Computed values

compound  symmetry  case  method  remark  result  measured
orthorhombic barium carbonate  Pnma  -  MACE-MPA-0 (a learned potential that was trained on PBE), at its own relaxed structure and not DFT's  -  volume 16 Å³ per atom  volume = 15.19 Å³/atom (diffraction)
MoF5  C2/m  -  PBEsol  it relaxed far from the starting structure  lattice constant a 10.174 Å; lattice constant b 14.610 Å; lattice constant c 6.130 Å; cell angle β 87.82 degrees  a = 9.472, b = 14.12, c = 5.086 Å (single crystal, 100 K, single-crystal XRD, on the paper's own axes)
α-Zr  P63/mmc  -  r²SCANh  -  bulk modulus 98 GPa  bulk modulus = 93.55 GPa (alpha (hcp), hydrostatic synchrotron XRD in diamond anvil cell)
zinc-blende boron phosphide  -  -  PBE  -  highest phonon at Γ with LO-TO splitting 805 cm⁻¹; LO phonon at Γ 805 cm⁻¹  zone-centre LO phonon = 25 THz
rutile nickel(II) fluoride  -  -  r²SCANh  in its own antiferromagnetic order  net moment 0.0 μB per atom  -
α-Cs3Sb2Cl9  P321  on the r2SCAN+rVV10 structure  CAM-B3LYP  -  calculated least direct gap 5.57 eV  Cs3Sb2Cl9 (orthorhombic beta phase, Pnma): optical gap = 2.98 eV (UV-vis diffuse reflectance)
mullite-type Bi₂Ga₄O₉  -  -  HSE06+D3  -  bulk modulus 106 GPa  bulk modulus = 102 GPa (synchrotron powder XRD in diamond anvil cell)
rhodochrosite (MnCO3)  R-3c  -  r²SCAN+U  -  elastic constant C33 124 GPa; elastic constant C44 42.8 GPa; elastic constant C66 62.2 GPa  C33 = 133 GPa (Brillouin scattering), C44 = 44.5 GPa (Brillouin scattering), C66 = 66 GPa (Brillouin scattering)
dipotassium tungstate  C2/m  -  MS2  -  lattice constant a 12.380 Å; lattice constant b 6.117 Å; lattice constant c 7.558 Å; cell angle β 115.94 degrees  a = 12.39, b = 6.105, c = 7.56 Å (crystal structure determination, on the paper's own axes)
CdI2-type titanium dichloride  -  -  vdW-DF-cx  -  energy of formation -1.6 eV per atom  formation enthalpy = -513.8 kJ/mol (298 K)
mixed-valence perovskite CsAuI₃  -  -  LAK  -  calculated band gap 1.0 eV  band gap = 1.31 eV
neodymium hexaboride  Pm3̄m  -  vdW-DF-cx  -  isotropic shear modulus 107 GPa; isotropic Young's modulus 267 GPa; isotropic Poisson's ratio 0.248; elastic constant C11 467 GPa; elastic constant C12 31.6 GPa; elastic constant C13 31.6 GPa  C11 = 469 GPa (single crystal, 200 K, ultrasonic), C12 = 73 GPa (single crystal, 200 K, ultrasonic)
HgCl2  Pnma  -  vdW-DF3-opt2  -  lattice constant a 12.587 Å; lattice constant b 5.974 Å; lattice constant c 4.283 Å  a = 12.735, b = 5.963, c = 4.325 Å (diffraction, on the paper's own axes)
orthorhombic calcium metatantalate  -  -  revPBE+D3  -  volume 12 Å³ per atom  volume = 12.41 Å³/atom (diffraction)
sodium trititanate  P2₁/m  -  r²SCAN+D3  -  calculated band gap 3.6 eV  optical gap = 3.7 eV (pristine, undoped, UV-vis diffuse reflectance)
cesium tetrachlorocuprate  Pnma  -  r²SCAN+U+rVV10  -  energy of formation -1.7 eV per atom  -